{"compound": "CNZr2", "space_group": "C2/m", "system": "uniaxial strain ε = -0.8% along [010]", "method": "LDA", "average volume per atom [Å³ per atom]": 12.0}
{"compound": "Al4N5Y", "space_group": "R-3m", "system": "(10-10)-plane biaxial strain: +1%", "method": "GGA-PBE", "average volume per atom [Å³ per atom]": 9.8}
{"compound": "Cd3Mg3Sb4", "space_group": "P-42m", "system": "at 1.5 gigapascals", "method": "PBE+D4", "average volume per atom [Å³ per atom]": 28.5}
{"compound": "Ge3O8Sn", "space_group": "C2/m", "method": "MACE-MPA-0+D3(BJ) (machine-learned potential)", "average volume per atom [Å³ per atom]": 10.2}
{"compound": "HfIr2NiSi4", "space_group": "Pm", "system": "(010)-plane biaxial strain: -1.6%", "method": "GGA-PBE", "average volume per atom [Å³ per atom]": 14.5}
{"compound": "yttrium orthoaluminate (YAlO3)", "space_group": "R-3c", "system": "at 2 gigapascals", "method": "GGA-PBE", "average volume per atom [Å³ per atom]": 10.3, "measured": "YAlO3 (P63/mmc) at ambient pressure: volume = 12.34 Å³/atom (diffraction)"}
{"compound": "Ge2O8PbSi", "space_group": "Cmm2", "method": "GGA-PBEsol", "average volume per atom [Å³ per atom]": 10.1}
{"compound": "CdMgS8Zn6", "space_group": "P-42m", "method": "SevenNet-0 (machine-learned potential)", "average volume per atom [Å³ per atom]": 21.3}
{"compound": "MoS4W", "space_group": "P-3m1", "method": "SevenNet-0+D3(BJ) (machine-learned potential)", "average volume per atom [Å³ per atom]": 17.2}
{"compound": "tin (Sn)", "space_group": "Fmmm", "method": "LDA", "average volume per atom [Å³ per atom]": 25.8, "measured": "Sn (I41/amd): volume = 27.05 Å³/atom (diffraction)"}
{"compound": "GeNiSi", "space_group": "F-43m", "system": "(001)-plane biaxial strain: -1%", "method": "GGA-PBE", "average volume per atom [Å³ per atom]": 14.7}
{"compound": "15R-zinc sulphide", "method": "GGA-PBE", "average volume per atom [Å³ per atom]": 20.2, "measured": "volume = 19.85 Å³/atom (15-layer polytype, diffraction)"}